{"compound": "Sn₅C₂Ge₃", "space_group": "Cm, #8", "method": "HSE06", "V/N [A^3/atom]": 22.8}
{"compound": "MgZnO₂", "space_group": "P4/mmm, #123", "system": "-1% uniaxial deformation along [110]", "experiment": "MgZnO2 (alloy, P63mc): band gap = 4.5 eV (film)", "method": "r²SCAN", "theoretical minimum direct band gap [eV]": 3.690}
{"compound": "Ga₈TeSe₇", "space_group": "P3m1, #156", "system": "+1.5% uniaxial deformation along [112̄0], cell otherwise fixed", "method": "LDA", "theoretical band-gap energy [eV]": 0.38}
{"compound": "Ba2Eu2InGa3Al4", "space_group": "I4mm", "method": "PBEsol", "E_f [eV atom⁻¹]": -0.42}
{"compound": "PdGa₂S₄", "space_group": "C2/m, #12", "system": "at the lattice parameters of FeGa₂S₄", "method": "HSE06", "theoretical band-gap energy [eV]": 0.00}
{"compound": "Ga₃AlPAs₃", "space_group": "Pmm2, #25", "system": "+3% equibiaxial strain in (001)", "method": "DD-r2SCANH", "theoretical minimum direct band gap [eV]": 1.523}
{"compound": "Sr₂PdZn", "space_group": "R3m, #160", "method": "PBEsol", "remark": "without LO-TO splitting", "ω_max(Γ) [cm⁻¹]": 193}
{"compound": "NbSi₃CGe₃", "space_group": "Amm2, #38", "method": "PET-OMAD-S (machine-learned potential)", "remark": "without LO-TO splitting", "ω_max(Γ) [cm⁻¹]": 768}